{"compound": "Rb2CsSbF6", "space_group": "R3, No. 146", "method": "DFT (PBEsol)", "static permittivity": 8.4}
{"compound": "D022 TaAl3", "space_group": "I4/mmm", "system": "+2% biaxial strain in the (001) plane, other dimensions held", "method": "HSE06 hybrid DFT", "remark": "without LO-TO splitting", "top optical phonon [cm⁻¹]": 335}
{"compound": "caesium iodide", "space_group": "P63/mmc, No. 194", "method": "HSE06+BSE", "binding energy of the lowest direct exciton [eV]": 0.760, "energy of the lowest bright exciton [eV]": 4.055, "refractive index at 589 nm with excitons": 1.886, "measured": "CsI (Pm-3m): refractive index 1.79 (emission peak 550 nm)"}
{"compound": "Mg3Sc2Os", "space_group": "P4/mmm", "method": "HSE06 hybrid DFT", "volume [Å³ per atom]": 21.3}
{"compound": "NiAs-type scandium monotelluride", "system": "biaxially strained by -2% in the (11-20) plane", "method": "HSE06 hybrid DFT", "lowest optical phonon at the zone centre (negative if imaginary) [cm⁻¹]": 125.8}
{"compound": "Sn2Cu2As3Sb", "space_group": "C2, No. 5", "method": "DFT (PBEsol)", "lowest optical phonon at the zone centre (negative if imaginary) [cm⁻¹]": 55.14}
{"compound": "Rh2Zr", "space_group": "Fd-3m, No. 227", "method": "DFT (PBEsol)", "computed band gap [eV]": 0.00}
{"compound": "Li2SiS3", "space_group": "Cc, No. 9", "method": "r2SCAN meta-GGA", "static permittivity": 6.7}
{"compound": "AlInP2", "space_group": "P-4m2, No. 115", "method": "DD-RSH-CAM", "computed smallest direct gap [eV]": 2.409, "measured": "Al0.5In0.5P (alloy, F-43m): smallest direct gap 2.61 eV (film, 6e+17 carriers per cm³, p-type cladding layer in laser structure, photoreflectance)"}
{"compound": "MgRhRuTi", "space_group": "F-43m, No. 216", "method": "revTPSS", "energy of formation [eV per atom]": -0.49}
{"compound": "Sn2AuInAg2", "space_group": "P-4m2, No. 115", "method": "DFT (PBEsol)", "energy of formation [eV per atom]": 0.01}
{"compound": "CaCoGeSi2", "space_group": "I4mm", "method": "PET-OMat-S (machine-learned potential)", "bulk modulus [GPa]": 92}
{"compound": "CsNaSeF6", "space_group": "P312", "method": "DFT (PBEsol)", "static permittivity": 8.1}
{"compound": "Mn2HfGeN4", "space_group": "Cm", "method": "r2SCAN meta-GGA", "remark": "not the ground state", "density [g/cm³]": 5.814, "mean distance to the nearest neighbour [Å]": 1.910, "lattice constant a [Å]": 9.328, "lattice constant b [Å]": 5.701, "lattice constant c [Å]": 5.422, "β of the conventional cell [°]": 124.3}
{"compound": "Cu4Au2Pt", "space_group": "I4/mmm, No. 139", "method": "rVV10", "volume [Å³ per atom]": 16.2}
{"compound": "SnHgAg2S2Se2", "space_group": "C2, No. 5", "method": "r2SCAN+D3(BJ)", "volume [Å³ per atom]": 25.8}
{"compound": "HgZnSe2", "space_group": "Cm, No. 8", "method": "DFT (PBEsol)", "bulk modulus [GPa]": 57}
{"compound": "Al4CuPdCa2", "space_group": "Amm2, No. 38", "method": "HSE06 hybrid DFT", "remark": "without LO-TO splitting", "top optical phonon [cm⁻¹]": 313}
{"compound": "GeZrSnO6", "space_group": "Cm, No. 8", "method": "DFT (PBEsol)", "transverse speed of sound in a polycrystal [km/s]": 3.135, "elastic Debye temperature [K]": 454.8}
{"compound": "AlMoV4", "space_group": "P4/mmm, No. 123", "system": "pressurized to 4 GPa", "method": "LAK", "density of states within about 0.2 eV of the Fermi level [states/eV per atom]": 0.756}
{"compound": "KBaSeCl", "space_group": "P4/mmm", "method": "HSE06 hybrid DFT", "computed smallest direct gap [eV]": 3.254}
{"compound": "Zn3Pd2Sc3", "space_group": "P-62m, No. 189", "method": "DFT-LDA", "density of states within about 0.2 eV of the Fermi level [states/eV per atom]": 0.660}
{"compound": "GaInAs2O8", "space_group": "C2, No. 5", "method": "MACE-MPA-0 (machine-learned potential)", "energy of formation [eV per atom]": -1.58}
{"compound": "WCu2Br6", "space_group": "R-3, No. 148", "method": "HLE17", "remark": "doubtful: a missing or small moment may come from starting with too little spin, or none", "net moment [μB per atom]": 0.00}
{"compound": "Al2B5N6P", "space_group": "R3m, No. 160", "system": "(0001) in-plane biaxial strain of +3%, no out-of-plane cell relaxation", "method": "HSE06 hybrid DFT", "computed band gap [eV]": 0.82}
{"compound": "GaNa3P2O8", "space_group": "C2/m, No. 12", "system": "fixed Na3InP2O8 cell", "method": "r2SCAN meta-GGA", "lowest optical phonon at the zone centre (negative if imaginary) [cm⁻¹]": 78.40, "mean electronic relative permittivity": 2.615, "long-wavelength refractive index (mean over directions)": 1.617}
{"compound": "SiGeC2", "space_group": "P-4m2, No. 115", "method": "DFT-LDA", "computed band gap [eV]": 1.44}
{"compound": "GaAlSrS4", "space_group": "I222, No. 23", "method": "optB88-vdW", "remark": "doubtful", "mean electron mass [electron masses]": 0.49}
{"compound": "Ni5Cu", "space_group": "P4/mmm", "method": "r2SCAN meta-GGA", "energy of formation [eV per atom]": 0.02}
{"compound": "AlFe2Zr2", "space_group": "Immm, No. 71", "system": "-3% [100] uniaxial strain", "method": "PBEsol+DMFT", "largest lasting moment of a d shell in the paramagnet [μB]": 0.326, "largest instantaneous moment of a d shell [μB]": 1.805, "mass enhancement of the quasiparticles": 1.276}
{"compound": "ilmenite-type magnesium metagermanate", "space_group": "R-3, No. 148", "system": "uniaxial ε_[0001] = -3%, ε_⊥ = 0", "method": "r2SCAN0", "computed band gap [eV]": 7.35, "measured": "unstrained MgGeO3 (Pbca): optical gap 5.68 eV (polycrystal, 295 K, diffuse reflectance)"}
{"compound": "Au2Mg2Ca", "space_group": "I4/mmm, No. 139", "method": "DFT-LDA", "remark": "without LO-TO splitting", "top optical phonon [cm⁻¹]": 328}